Within PBEsol+DMFT at 600 K with a fixed double counting, Cu3Co2Se4 (P-42m) (double counting: fixed, bands: pbesol, kelvin: 600) is found to have a magnetic ions' share of the states at the poorer edge of the gap by DMFT, taken as 0 if there is no gap or a wide band sets it of 0.00 %.
Within r²SCAN+rVV10, Ga2Te (R-3m) is found to have an energy of formation of -0.17 eV per atom.
Co2Te3 (C2/m) was studied in r²SCAN+rVV10, where its density equals 8.09 g/cm³, its energy above competing phases equals 42 meV/atom, its cohesive energy equals 3.63 eV/atom and its states at Fermi level equals 0.38 per eV per atom.
La2NiRuO6 (P21/c) (start: r²SCAN) was studied in spin-polarised G0W0@r²SCAN, where its margin from the conduction edge up to the lowest empty d level by G0W0 from r2SCAN equals 0.00 eV.
Within r²SCAN, Zn2AsN3 (Cmc2_1) is found to have a shear modulus of 88 GPa and a Young's modulus of 226 GPa.
Experiment gives Bi (R-3m) a volume of 35.07 Å³/atom (78 K, diffraction). Within r²SCAN+rVV10, Bi (P-3m1) is found to have a volume of 38.0 Å³ per atom.
Within r²SCAN, the (112) surface of HfTi2Mn8Zn (Cm) is found to have a surface energy of 1.97 J/m².
Cs2(H3PO4)(SeO4) (P2_1/c) was studied in G0W0@r²SCAN, where its least direct gap by G0W0 from r2SCAN equals 8.27 eV and its excess of the least direct gap over the band gap by G0W0 from r2SCAN equals 0.02 eV.